## WMoC2 in Imm2, no. 44
DFT (PBE) results
formation energy per atom: -0.2 eV per atom

## Mo3Ni in Pm-3m, no. 221
MACE-MPA-0 (machine-learned potential) results
formation energy per atom: 0.1 eV per atom

## VRuSi in F-43m, no. 216
PET-OMAD-S (machine-learned potential) results
formation energy per atom: -0.3 eV per atom

## SiPt in Pmma, no. 51
TPSS results
remark: doubtful: it includes the strain energy of another functional's geometry
formation energy per atom: -0.3 eV per atom
experimental value: SiPt (Pnma): formation enthalpy = -120 kJ/mol (298.15 K)

## ScInN2 in P3m1, no. 156
PET-OMat-S+D3(BJ) (machine-learned potential) results
formation energy per atom: -0.9 eV per atom

## VWCP in R3m
LAK results
formation energy per atom: -0.2 eV per atom

## Zr2AlN MAX phase
DFT (PBE) results
remark: doubtful: it includes the strain energy of another functional's geometry
formation energy per atom: -1.2 eV per atom

## A15 Mo3Si in Pm-3n
DFT (PBEsol) results
formation energy per atom: -0.4 eV per atom
experimental value: formation enthalpy = -27.82 kcal/mol, or -0.3016 eV/atom (298 K)

## WRuN in R3m, no. 160
DFT (PBE) results
formation energy per atom: 0.1 eV per atom

## half-Heusler titanium nickel tin
SCAN results
formation energy per atom: -0.7 eV per atom

## Nb2WCN2 in P3m1, no. 156
DFT (PBE) results
formation energy per atom: -0.8 eV per atom

## In2BP3 in I-4m2, no. 119
PET-OMAD-S (machine-learned potential) results
formation energy per atom: 0.0 eV per atom